## BaCu2Si (100) (space group Pmmn), 8.3 Å thick
DFT-r2SCAN results
avg. NN distance r_NN: 2.580 Å
separation of the film's two opposite outermost atomic planes: 7.353 Å
closest atom–atom distance: 2.357 Å

## Ir4PbGe3 (space group Pm)
DFT (LDA) results
remark: doubtful: it includes the strain energy of another functional's geometry
IrGe–IrPb mixing energy (Pnma endmembers as reference): 65.96 meV/atom

## Mg3La3AuIn2 (space group P-62m)
DFT-PBEsol results
remark: without LO-TO splitting
highest-frequency Γ mode without LO–TO splitting: 243 1/cm

## Na2CaSnBr6 (space group R3), point defect Mg(Na) (site 2 of 2), 1 of 6 replaced
DFT-HSE06 results
remark: doubtful: it includes the strain energy of another functional's geometry
substitution energy: 1.46 eV

## Fe3Al (space group I4/mmm), (100) surface, 6.0 Å film
DFT-HSE06 results
remark: doubtful: the run may have ended in a false, metastable or unconverged electronic or spin state
density of states within about 0.2 eV of the Fermi energy: 0.276 states/eV per atom
degree of spin polarisation around E_F: -15.68 %

## bismuth tellurochloride (BiTeCl) (space group P63mc)
r2SCAN+D3(BJ) results
CBM effective mass: 0.22 m_0
observed: BiTeCl (P63mc): electron mass 0.2 m_e (doped, in the basal plane, Shubnikov-de Haas oscillations)

## Zr4N (space group Pm-3m), point defect v(N)^{×}, 40-atom supercell, N-rich conditions
DFT-HSE06 results
remark: doubtful: it includes the strain energy of another functional's geometry
E_form: 4.03 eV

## BaRh2Zn (space group R-3m), (11-20) surface, 4.4 Å film
DFT-PBEsol results
γ_surf: 1.21 J m⁻²

## TiGeO4 (space group C2/m), (100) surface, 14.0 Å film
DFT-HSE06 results
avg. NN distance r_NN: 1.875 Å
separation of the film's two opposite outermost atomic planes: 12.50 Å
closest atom–atom distance: 1.821 Å

## RhSb (space group Pnma)
DFT-PBEsol results
density of states within about 0.2 eV of the Fermi energy: 0.397 states/eV per atom

## LiLuC2O6 (space group R-3), Ba substituting for Lu, 1 in 4
optB88-vdW results
total spin moment m_s of the cell: 1 μB
highest spin magnetic moment among all atomic sites: 0.060 μB

## AgSnCl3 (0001) (space group R-3), 12.0 Å thick
LAK results
remark: doubtful: it includes the strain energy of another functional's geometry
γ_surf: 0.09 J m⁻²

## HfPdZn4 (101) (space group P4/mmm), 11.5 Å thick
DFT-HSE06 results
calculated electronic band gap: 0.00 eV

## Zr4NbN4 (space group I4/m), point defect Zr(i)^{×}, 36-atom simulation cell
DFT (LDA) results
density of states within about 0.4 eV of the Fermi energy: 0.374 states/eV per atom

## Na2Fe2OSe2 (space group I4/mmm), point defect v(Se)^{×}, 35-atom simulation cell
PBEsol+DMFT results
maximum PM-phase persistent d-shell moment: 3.373 μB
largest instantaneous d-shell moment m_inst: 3.445 μB

## Ti5AlPb2 (101) (space group I4/mcm), 4.6 Å thick
HISS results
density of states within about 0.2 eV of the Fermi energy: 0.647 states/eV per atom

## NbRuAu (100) (space group Cmcm), 4.6 Å thick
DFT-HSE06 results
remark: doubtful: it includes the strain energy of another functional's geometry
γ_surf: 2.23 J m⁻²

## Ta5In (space group C2/m), Zr substituting for Ta (site 1 of 3), 1 in 20
MACE-MPA-0 (machine-learned potential) results
substitution energy: -0.25 eV

## SrCa3Zn (010) (space group Cm), 4.1 Å thick
MACE-MPA-0 (machine-learned potential) results
γ_surf: 0.44 J m⁻²

## Y4LuP5 (space group I4/m)
DFT-PBEsol results
E_form: -1.68 eV/atom

## In5GaNAs5 (space group P1), point defect v(As)^{×} (site 4 of 5), 24-atom simulation cell
r2SCAN+rVV10 results
remark: doubtful
total spin moment m_s of the cell: 0.301 μB
highest spin magnetic moment among all atomic sites: 0.025 μB

## orthorhombic dichromium boride (010), 5.5 Å thick
DFT-HSE06 results
calculated electronic band gap: 0.00 eV
observed: bulk Cr2B (Fddd): band gap 0 eV (a metal, no gap)

## Hf2Pt2S3Se5, point defect Te(S) (site 1 of 3) in a sheet, 1 of 9 replaced
DFT-PBEsol results
ionisation energy: 5.54 eV

## LaCuAuGe2 (space group I-4m2), (100) surface, 8.5 Å film
DFT-HSE06 results
remark: doubtful: it includes the strain energy of another functional's geometry
γ_surf: 1.28 J m⁻²